Simulation summary

When huntite-type yttrium aluminium borate is calculated with DFT (r2SCAN), the compression modulus is 205 GPa.

When Au3CsSe2 (P-3m1) is calculated with rev-vdW-DF2, the E_form is -0.42 eV per atom.

We ran r²SCAN+rVV10 on Ru6Nb2B (Fm-3m) and found that its net transport spin polarization along the majority-spin direction is 0.00 %, its rms electron velocity at the Fermi level is 4.38 10⁵ m/s, its minimum plasma frequency over all directions is 4.93 eV, its ρ × λ is 10.1 10⁻¹⁶ Ω m², its best-axis ρλ product is 10.1 10⁻¹⁶ Ω m² and its resistivity times electron mean free path along the axis where the product is largest is 10.1 10⁻¹⁶ Ω m².

When the (20-21) facet of α-zirconium is calculated with DFT (r2SCAN), the surface energy σ is 1.79 J/m^2. Experiment gives Zr (α (hcp), P63/mmc) a mean surface energy of 1.9 J/m².

When the (110) surface of Sc4ZrO (C2/c) is calculated with DFT (r2SCAN), the surface energy σ is 1.38 J/m^2.

We ran DFT (r2SCAN) on Sr5W2N7 (P-1) and found that its compression modulus is 74 GPa.

When Cu4SrSi3 (P4/mmm) is calculated with DFT (r2SCAN), the E_form is -0.20 eV per atom.

We ran hybrid DFT (HSE06) on langasite-type ZrGa5La3O14 and found that its theoretical E_gap is 5.59 eV.

When Sc2ZnO4 (Fd-3m) is calculated with HSEsol, the total magnetic moment per atom is 0.00 Bohr magnetons per atom.

When Dy2Sn2O7 (Fd-3m) is calculated with hybrid DFT (HSE06), the E_form is -2.67 eV per atom. In the lab, it shows a formation enthalpy of -3072 kJ/mol (drop solution calorimetry with the oxides' enthalpies).

When ZnBaAsF (P4/nmm) is calculated with hybrid DFT (HSE06), the theoretical lowest direct bandgap is 1.02 eV, the ρ is 5.69 g/cc and the E_compound − E_competing phases is -19 meV per atom.

When SrBiO2Cl (Cmcm) is calculated with HSE06 with spin-orbit coupling, the E_inv (HSE06, negative for inverted bands) is 4.82 eV, the bandgap calculated using HSE06 with SOC is 4.20 eV and the HSE06 topological band gap is 0.00 eV.

When the (01-15) facet of Bi8Te3 (R-3m) is calculated with r²SCAN+D4, the surface energy σ is 0.45 J/m^2.

We ran HSE06 with spin-orbit coupling where it matters, over all directions on SnBeSb2 (I-42d) and found that its average electron effective mass is 0.29 m_e.

When AlVB4 (P6/mmm) is calculated with DFT (r2SCAN), the largest atom-resolved magnetic moment is 0.66 μ_B, the μ_0M_s is 0.00 T, the magnitude of the spin polarisation of the Fermi-level density of states is 0.00 % and the energy of the lowest non-ferromagnetic order relative to the ferromagnetic state is -20 meV per magnetic atom.

When InSc4N3 (P6_3/mmc) is calculated with hybrid DFT (HSE06), the theoretical E_gap is 0.00 eV.

We ran DFT (r2SCAN) on Gd4Te7 (P-4m2) and found that its shear modulus of elasticity is 29 GPa and its E is 74 GPa.

We ran DFT (r2SCAN) on zircon-type hafnium(IV) silicate and found that its max. AOFM for longitudinal acoustic waves is 0.48 10⁻¹⁵ s³/kg, its maximum n⁷p²/(ρv) for Brillouin scattering is 41.4 10⁻⁹ m² s/kg, its dn_avg/dP is -0.24 10⁻³ per GPa and its largest stress-optical coefficient is 7.15 per TPa.

We ran isotropic Eliashberg theory in r²SCAN on Al3CuY2 (R-3m) (spin-orbit: if heavy) and found that its isotropic Migdal–Eliashberg critical temperature is 0.2 K.

We ran Boltzmann equation in r²SCAN on Zr3Lu4O12 (P-1) and found that its off-diagonal fraction κOD/κL at 300 K (BTE, r2SCAN) is 10.00 %, its max-to-min anisotropy ratio of the phonon thermal conductivity at 300 K from r²SCAN BTE calculations is 1.37, its r2SCAN BTE phonon thermal conductivity κph in the direction of poorest heat conduction at 300 K is 4.13 W m⁻¹ K⁻¹, its mean relative phonon linewidth at 300 K (r2SCAN) is 2.4 % and its Tr(κL)/3 at 300 K from DFT (r2SCAN) and the Boltzmann transport equation is 4.91 W m⁻¹ K⁻¹.

When Ga4GeSb2Te (I-42m) (temperature: 300, mass of: Ga, mass: 27.0) is calculated with Boltzmann equation in r²SCAN+rVV10, with Ga's mass set to 27, the share of κ_lat due to interband phonon tunnelling at 300 K (r2SCAN, Boltzmann equation, mass substitution on one element) is 0.56 %, the four-phonon scattering fraction for heat-carrying modes at 300 K from the Boltzmann transport equation with r2SCAN and an altered atomic mass for one element is 11.8 %, the phonon mean free path at 50% cumulative lattice thermal conductivity at 300 K (BTE, r2SCAN, one element's mass changed) is 283.5 nm, the a-axis lattice thermal conductivity κ_lat at 300 K with mass substitution on one element (r2SCAN, phonon BTE) is 23.27 W m⁻¹ K⁻¹, the b-axis lattice thermal conductivity at 300 K (BTE, r2SCAN) with the atomic mass of one element changed is 23.27 W m⁻¹ K⁻¹ and the κph ∥ c (300 K, phonon BTE, DFT-r2SCAN, modified mass for one element) is 20.33 W m⁻¹ K⁻¹.

When inverse spinel diiron nickel tetraoxide (Imma) (temperature: 300) is calculated with hybrid DFT (HSE06), the Γ_4ph/Γ_total of heat-carrying modes (300 K, BTE, HSE06) is 4.2 % and the cutoff MFP giving half of the total lattice thermal conductivity at 300 K by the BTE with the HSE06 hybrid functional is 195.0 nm.

When barite-type rubidium perchlorate is calculated with the Bethe-Salpeter equation (on r²SCAN's bands), the BSE binding energy of the lowest singlet exciton is 2.677 eV, the exciton singlet–triplet splitting is 735.1 meV, the energy of the first non-dark singlet exciton relative to the lowest singlet is 1187 meV and the energy of the first bright exciton relative to the lowest singlet exciton is 1187 meV.

We ran an optimally tuned hybrid (PBE-based, with a spin-orbit correction) on HgMgO2 (R-3m) and found that its theoretical Eg^dir − Eg (optimally tuned hybrid) is 0.53 eV.

When sinoite (disilicon dinitride oxide) is calculated with r²SCAN, at 300 K with vibrations, the equilibrium volume at 300 K (r2SCAN + phonons) is 11.96 Å^3/atom. Measurements on it find a volume of 11.81 Å³/atom (diffraction).

We ran an optimally tuned hybrid (PBE-based, with a spin-orbit correction) on TaZn2N3 (Cmc2_1) and found that its theoretical Eg^dir − Eg (optimally tuned hybrid) is 0.07 eV.

We ran DFT (r2SCAN) on Ta3Cu (P4/mmm) and found that its total magnetic moment per atom is 0.00 Bohr magnetons per atom.

We ran hybrid DFT (HSE06) on KAlSiO4 (P31c) (remark: without LO-TO splitting) and found that its highest-frequency Γ mode without LO–TO splitting is 1119 cm^-1.

We ran r²SCAN+rVV10 on the (110) surface of Ca7Tl2AlO2 (Cmmm) and found that its electron work function is 2.74 eV.

We ran Slack's formula on r²SCAN's elastic constants on CsTe4 (P21/c) and found that its lattice thermal conductivity at 300 K from the Slack model is 0.3 W m⁻¹ K⁻¹.

We ran DFT (r2SCAN) on Cu2ZnSnS4 (I-42m) and found that its phonon thermal conductivity κph in the direction where it is highest, from the Boltzmann equation with r2SCAN at 300 K is 10.01 W m⁻¹ K⁻¹.

When Al6Fe5 (I4/mmm) (double counting: fixed, bands: r2scan, kelvin: 600) is calculated with r²SCAN+DMFT at 600 K with a fixed double counting (remark: with mostly assumed scattering), the paramagnetic-state electron thermal conductivity at 600 K from dynamical mean-field theory is 22.1 W m⁻¹ K⁻¹.